Calculated properties

In the lab, Mo0.5W0.5Se2 (monolayer, P63/mmc) shows an optical gap of 1.57 eV (monolayer, 300 K, photoluminescence). We ran GFN1-xTB (tight binding) on WMoSe4 (P-6m2) (+0.75% biaxial strain in the (0001) plane) and found that its calculated band-gap energy is 0.97 eV.
As measured, LiBiO3 (Pccn) has an optical gap of 1.7 eV (diffuse reflectance). We ran r²SCAN on LiBiO3 (R-3c, no. 167) and found that its calculated band-gap energy is 0.94 eV.
We ran GW (G0W0 from PBE) on Ru4Ge3C (R3, no. 146) (+1.5% uniaxial strain along [0001], other dimensions held) (remark: doubtful: the step to a band edge, which was taken from another method's bands, may not hold here) and found that its calculated band-gap energy is 0.17 eV.
We ran GGA-PBE on AsTaO4 (Cmmm) (on the lattice of SbTaO4) and found that its calculated band-gap energy is 1.45 eV.
When CaC2-type SrC2 (+1.5% uniaxial strain along [110]) is calculated with PBEsol+D4, the calculated band-gap energy is 1.41 eV.
We ran HSE06@PBE on In3GaP2As2 (Cm, no. 8) (+1% uniaxial strain along [010]) and found that its calculated band-gap energy is 0.83 eV.
When Ga2AlP3 (P3m1, no. 156) (P3m1 order with 33% unlike pairs) is calculated with HSE06@PBE, the calculated band-gap energy is 2.17 eV.
We ran GGA-PBE on PbCdSTe (P4/mmm) (at 1 GPa) and found that its calculated band-gap energy is 0.00 eV.
We ran HSE06 on W3MoO12 (Pmm2) (-0.8% biaxial strain in the (001) plane) and found that its calculated band-gap energy is 1.48 eV.
When a freestanding sheet of Mg2H2O3 (+3% biaxial strain in its plane) is calculated with GLLB-SC, the calculated band-gap energy is 7.56 eV.
Experimentally, MgZnO2 (alloy, P63mc) has a band gap of 4.5 eV (film). When MgZnO2 (Pmc2_1, no. 26) is calculated with HSE06@PBE, the calculated band-gap energy is 3.87 eV.
When Hf2ZrSnS8 (I-42m) is calculated with GGA-PBE, the calculated band-gap energy is 0.95 eV.
When Cd4SSe3 (R3m, no. 160) is calculated with HSEsol, the calculated band-gap energy is 1.44 eV.
When TaMo3S8 (Imm2) (+1% uniaxial strain along [010], other dimensions held) is calculated with PBE+D3(BJ), the calculated band-gap energy is 0.00 eV.
We ran LAK on TlSbO3 (R-3, no. 148) and found that its calculated band-gap energy is 3.23 eV.
We ran GGA-PBEsol on W2MoSi6 (C222, no. 21) (+1.6% biaxial strain in the (100) plane, other dimensions held) and found that its calculated band-gap energy is 0.00 eV.